compound	space group	case	measured	theory	remark	result
reaction AlH3Cl* + Cu* → AlH2Cl* + CuH* on Cu(111)	-	-	-	harmonic transition-state theory on r2SCAN+rVV10//rev-vdW-DF2	the same calculation in rev-vdW-DF2 missed its lab check on barriers; the saddle is only one stage's, and another may be higher; DFT didn't follow the whole path	log10 of the forward rate constant in s⁻¹ at 200 °C, per site at unit coverages 12.0; log10 of the forward rate constant in s⁻¹ at 300 °C, per site at unit coverages 12.2; log10 of the forward rate constant in s⁻¹ at 400 °C, per site at unit coverages 12.4; common logarithm of the rate constant of the back reaction in s⁻¹ per site, at 300 °C and unit coverages 12.5
aqueous half-reaction [Cu(C3H4N2)2(H2O)3]²⁺ + e⁻ ⇌ [Cu(C3H4N2)2]⁺ + 3 H2O	-	ligand, in any protonation state: imidazole	-	ωB97M-V/SMD//B3LYP-D4 with 12 explicit outer waters	the method's mean absolute error on like measurements is 0.19 V	standard reduction potential E° versus the standard hydrogen electrode 0.25 V
a-InGaZnO4 cooled at a rate of 270 × 10¹² K/s	-	Ga atom (bonded to 4 O; 3.15 Å from the defect) at an O vacancy holding two H (charge +2; as one H on metal and a hydroxyl; the missing O was bonded to 2 In and 1 Ga; nearest metals Ga at 1.8 Å, In at 2.4 Å, Zn at 2.9 Å, In at 3.0 Å and In at 3.7 Å)	-	DFT-r2SCAN	not checked against measurements; a learned potential made the glass; without the cell's charged background, about 0.2 eV higher per unit of positive charge; with the core hole its sign may differ	initial-state gallium 1s core-electron binding energy minus its mean value in the film without defects -0.07 eV; initial-state Ga 1s core-level binding energy shift relative to the same atom in the defect-free structure 0.02 eV
monoclinic HfO2	P21/c	substitutional lanthanum impurity at the hafnium site (LaHf), charge 0, spin 1/2, about C1 symmetry, nucleus: La with 7 O at 2.24 to 2.44 Å, part of the defect, 2.36 Å from the atom with the most spin	-	r2SCAN on HSE06 geometries	-	spin density integrated over the atom's Voronoi cell 0.025 electrons
dissociation of adsorbed MoOBr2 into adsorbed MoOBr and Br on Mo/N-terminated β-Mo2N(001)	-	-	-	harmonic transition-state theory on RPBE//rev-vdW-DF2	-	log10(kf/s⁻¹) at 200 °C 8.4; log10(kf/s⁻¹) at 300 °C 9.2; log10(kf/s⁻¹) at 400 °C 9.7; common logarithm of the rate constant of the back reaction in s⁻¹ per site, at 300 °C and unit coverages 2.0
anatase TiO2 with 1 Ba for Ti and 2 interstitial H in 16 formula units	-	lowest arrangement found, stress-free, space group C2, the ideal anatase cell's axes a ≤ b	-	PBEsol on r2SCAN+rVV10 geometries	not checked against measurements	site-averaged aa component of the Ti Born effective charge tensor 6.18 e; average Z*bb(Ti) 6.18 e; average Born effective charge of Ti along the c axis 5.50 e; site-averaged aa component of the Ba Born effective charge tensor 2.78 e; average Z*bb(Ba) 2.78 e; average Born effective charge of Ba along the c axis 3.16 e
CH2C* → CHC* + H* on Ru(0001)	-	-	-	RPBE//rev-vdW-DF2	-	intrinsic activation energy of the surface step, from the adsorbed reactant 0.93 eV
freestanding ZrO2 membrane with (-111) faces and 5 cation layers, derived from the monoclinic P21/c polymorph	-	double-sided H2O adsorption, 6 per side per 44 Å² cell	-	r2SCAN+rVV10	not checked against measurements; some molecules are loosely bound and turn easily; sensitive to the arrangement of H	absolute vacuum-level difference between the two surfaces 0.01 eV; ionisation energy minus that of the adsorbate-free film (taken from the bulk valence band edge, mean of both sides) -0.86 eV
monoclinic (P21/c) ZrO2 with Ce on 6.25% of the cation sites	-	clamped to the polar phase's (001) plane at +3% biaxial strain, in its own lowest orientation, one quasi-random Zr30Ce2O64 cell	-	DFT (LDA)	not checked against measurements	smallest pseudocubic lattice constant 5.092 Å; intermediate pseudocubic lattice constant 5.195 Å; largest pseudocubic lattice parameter 5.386 Å
gas-phase reaction WO(OiPr)4 → WO(OH)(OiPr)3 + propene	-	-	-	transition-state theory on ωB97M(2)//PBE0-D3(BJ)	not checked against measurements	log10(k∞/s⁻¹) at 200 °C -10.9; log10(k∞/s⁻¹) at 300 °C -6.6; log10(k∞/s⁻¹) at 400 °C -3.6
NiAl	Pm-3m	(301) surface, unreconstructed, vicinal to Al-ended (100), lowest-energy edge termination in PBEsol at midway chemical potentials, whose least coordinated atom is Al with 8 neighbours, with 0.5 fewer Al atoms per period than the crystal and its terraces would have	NiAl (Pm-3m): work function = 4.8 eV (single crystal, (110) face)	r2SCAN+rVV10 on rescaled PBEsol geometries	not checked against measurements	work function Φ 4.33 eV
S in place of O at the 180° domain wall on (21-30) in wurtzite ZnO	-	an IDB* with a kink every 2½ cells, whose step moves those kinks, charge 0, one defect per 89 Å² of wall	-	PBEsol on r2SCAN+rVV10 geometries	not checked against measurements	activation energy for the domain wall to step through the defect (easier direction) 0.386 eV; barrier to the wall stepping through the defect in the less favourable direction 0.390 eV; Ea for domain-wall motion past the defect (overall, easy direction) 0.525 eV; overall activation energy for the domain wall to cross the defect, harder direction 0.539 eV; barrier to domain-wall motion in the defect-free reference, same wall area 0.482 eV
one N2 molecule on free-standing monolayer h-BN with a triangular nine-atom hole (six B and three N) whose 9 rim atoms each carry one H	-	in its physisorption well	-	r2SCAN+rVV10	-	COM–sheet midplane separation 1.88 Å; in-plane c.m. offset from the middle of the defect 1.35 Å; acute angle between the molecule's axis and the sheet's normal 43 degrees; net molecular charge (Bader) -0.01 e; closest N(molecule)···H(sheet) contact 2.79 Å; shortest distance from the molecule's N to the sheet's N 3.28 Å
beta-Ga2O3	-	vacancy-vacancy pair (VGa–VO), charge -1, on the Ga site with 4 O at 1.84 to 1.87 Å, the Ga site with 4 O at 1.84 to 1.87 Å, the O site with 3 Ga at 1.84 to 1.94 Å and the Ga site with 4 O at 1.84 to 1.87 Å, atom: O with 3 Ga at 1.89 to 1.94 Å, 2.0 Å from the defect	-	HSE06 ΔSCF on r2SCAN geometries	such values missed their lab check	O 1s XPS chemical shift vs. the equivalent site in the defect-free crystal -1.67 eV; O 1s core-level binding energy shift relative to the average over O sites in the perfect crystal -1.57 eV
bare, unpassivated NiSi(010) (space group No. 62, Pnma setting, b shortest)	-	surface Ni atom (bonded to 5 Si, and to Cl of the adsorbate; level with the adsorbate-free surface's top heavy atom) beside reacted MoCl5 (split into Cl4Mo (on Ni and Si) and Cl (on Si)), at a coverage of 0.89/nm²	-	RPBE ΔSCF on r2SCAN+rVV10 geometries	its lab check passed, but had no case like this; the thin slab distorts; the surface is metastable, as it has a lower form; other products may be lower	Ni 2p3/2 BE shift from the substrate signal -1.16 eV
Q³ α-cristobalite SiO2(101) surface (4.9 SiOH nm⁻²)	-	band of the Hf-O stretch of OH bonded to Hf (mixed with the bend of OH bonded to Hf; the 2nd highest in wavenumber of 3 such; one mode per cell) at the reacting site before the step Hf-O-H* + SiCl4 → Hf-O-SiCl3* + HCl (earlier: HfCl4 binds at O-H and loses Cl as HCl, then H2O replaces the grafted group's Cl with OH, releasing HCl (three times)), cell area 1.6 nm²	-	DFT-PBEsol	not checked against measurements; less sure, as it couples to atoms that were held	absolute IR intensity A per cell (E-field perpendicular to the surface) 1.7 km/mol
step in which adsorbed Ir(CH2CHCH2)3 and adsorbed O react to give adsorbed Ir(CH2CHCH2)2 and adsorbed CH2CH(CH2)O on Ir(111)	-	-	-	harmonic transition-state theory on RPBE//rev-vdW-DF2	only an estimate, as no saddle converged	log10 of the forward rate constant in s⁻¹ at 200 °C, per site at unit coverages 6.7; log10 of the forward rate constant in s⁻¹ at 300 °C, per site at unit coverages 7.6; log10 of the forward rate constant in s⁻¹ at 400 °C, per site at unit coverages 8.3; common logarithm of the rate constant of the back reaction in s⁻¹ per site, at 300 °C and unit coverages -7.1
gaseous GaBrI	-	name: bromoiodogallium	-	ωB97X-D3(BJ)	-	mode 1 harmonic frequency (3 modes sorted low to high) 70 1/cm; mode 2 harmonic frequency (3 modes sorted low to high) 231 1/cm; mode 3 harmonic frequency (3 modes sorted low to high) 314 1/cm
the reaction H2* + O* → OH* + H* on Si-terminated hexagonal MoSi2(10-11)	-	-	-	optB88-vdW//rev-vdW-DF2	the same calculation in rev-vdW-DF2 missed its lab check	transition-state energy relative to the separately adsorbed reactants 0.77 eV
attack of HF(aq) that breaks the Si–N bond of SiF3-N(SiH3)2 (a cluster representing silicon nitride)	-	3 additional explicit water molecules, 1 M etchant, associative mechanism	-	r2SCAN-D4/SMD//B3LYP-D4	this method missed its lab check; the change with temperature is unreliable; ωB97M-V's Si-N barriers are far below those from measured etch rates	log10 of the reaction rate per bond in 1/s from the Eyring equation at 80 °C with 1 M etchant 6.8
SiO2 film on (1-100)-oriented 4H-SiC	-	added F atom (bonded to 1 Si at 1.59 Å; 1.2 Å into the amorphous SiO2 from the interface) at a Si dangling bond (backed by three C) with added F (charge 0; 0.5 Å into the amorphous SiO2 from the interface) in a stack	-	DFT-HSE06	one small model of the interface	ground-state F partial charge from intrinsic atomic orbitals -0.52 e
amorphous oxide with a metal composition of In:Ga:Zn = 1:1:2	-	O atom (bonded to 1 Ga and 3 Zn at 1.82 to 2.22 Å), quenched structure 4, no defects	-	HSE06 on r2SCAN geometries	such values missed their lab check; a learned potential made the glass	C_Q(¹⁷O) -2.78 MHz
In-Zn-O in the amorphous phase (In:Zn at. ratio 1:1)	-	O atom (bonded to 3 In and 1 Zn; 1.74 Å from the defect) at interstitial H (charge -1; as a hydroxyl; nearest metals In at 2.6 Å, In at 2.6 Å, Zn at 2.7 Å, In at 2.7 Å and In at 2.9 Å)	-	LAK on r2SCAN geometries	such values missed their lab check; a learned potential made the glass; it may ionize in a larger cell; metals trap two of the electrons, and in HSE06 such forms are almost never as stable as charge +1; the sign means little, as η is near 1	C_Q(¹⁷O) 2.43 MHz
an O vacancy near the interface of amorphous SiO2 on amorphous InGaZnO4 (model 2)	-	0.4 Å into the amorphous SiO2 from interface 1, total charge +1, reaction: H in the O vacancy → the vacancy + H on a nearby anion	-	r2SCAN + harmonic transition-state theory	one path at one site in one model; may include a change elsewhere in the stack; only H's modes are counted; no tunnelling; not checked against measurements	hydrogen-to-deuterium isotope effect on the forward reaction rate at 125 °C 2.3; hydrogen-to-deuterium isotope effect on the forward reaction rate at 400 °C 1.7
gas-phase dissociation Ru(CO)3(CNMe)⁻ → Ru(CO)2(CNMe)⁻ + CO	-	CNMe: methyl isocyanide	-	ωB97M-V//ωB97X-D3(BJ)	not checked against measurements	energy change on dissociation at 0 K 1.76 eV
gas-phase ion-pair formation e⁻ + Se(NMe2)(OH) → Se(NMe2)⁺ + OH⁻ + e⁻	-	-	-	PBE0-D3(BJ)//ωB97X-D3(BJ)	not checked against measurements	0 K thermochemical threshold energy 8.71 eV
gaseous Zr(OMe)⁻	-	triplet, anion of: methoxozirconium	-	ωB97X-D3(BJ)	-	Hirshfeld charge on Zr -0.65 e; total Hirshfeld charge of the OCH₃ ligand -0.35 e; Hirshfeld ρs(Zr) 1.97; Hirshfeld α − β electron population of the CH3O fragment 0.03
clean RuO2(110) surface	-	reaction aniline → NHPh* + H* (by N-H scission), 1.18 nm² surface unit cell, gas-phase pressure of 10 Pa	-	transition-state theory on optB88-vdW//r2SCAN+rVV10	r2SCAN+rVV10 missed its lab check on sticking probabilities; its electronic state is in doubt; r2SCAN+rVV10's magnetism here may be an artefact; the product can fall back, so it assumes a further step that takes 1 s	log10 of the net rate per site in s⁻¹ at 150 °C, ignoring competing reactions -0.6; log10 of the net rate per site in s⁻¹ at 250 °C, ignoring competing reactions -0.4; log10 of the net rate per site in s⁻¹ at 350 °C, ignoring competing reactions -0.3; log10 of the net rate per site in s⁻¹ at 450 °C, ignoring competing reactions -0.2
H2_ads + Cl_ads -> HCl_ads + H_ads on Mo3Si(110) (Si-terminated)	-	-	-	r2SCAN+rVV10//rev-vdW-DF2	the same calculation in rev-vdW-DF2 missed its lab check	transition-state energy relative to the separately adsorbed reactants 1.12 eV
single interstitial Fe atom in a-SiO2	-	+2 charge state, Fermi level at the middle of the gap, averaged over supercells using the most stable site in each	-	DD-PBE0 on r2SCAN geometries	not checked against measurements; a learned potential made the glass	dissolution energy with respect to a free Fe atom -2.15 eV
substitutional Si_Zr defect at the (010) 180° domain wall of Pca2_1 ZrO2	-	locally Pbca wall with tetragonal-mode reversal but no polar-layer shift, one q = 0 defect per 54 Å² of wall, located at (0, 0, 0) in the non-polar parent cell	-	r2SCAN+rVV10	-	distance from Si to its nearest bonded neighbor at the lowest-energy domain-wall site 1.68 Å; q_Bader(Si) at the most stable domain-wall site 3.27 e; minimum bond length at Si in the domain where the defect is lowest in energy 1.68 Å; Bader charge on Si in the energetically favored domain 3.27 e
bare rutile SnO2(110)	-	Cl atom (bonded to Sn of the surface) of the adsorbed product of the step MoO2Cl2 → MoO2Cl* + Cl*, coverage 0.78 per nm²	-	r2SCAN ΔSCF on r2SCAN+rVV10 geometries	not checked against measurements; the product may have lower forms	Cl 2p3/2 BE shift (reference: Cl attached to Mo in MoO2Cl2 vapor) -2.36 eV; Cl 2p3/2 CLS in the initial-state approximation, relative to Cl bonded to Mo in isolated MoO2Cl2 molecules -1.18 eV; final-state component ΔE_final of the Cl 2p3/2 shift from Cl bonded to Mo in MoO2Cl2 gas -1.18 eV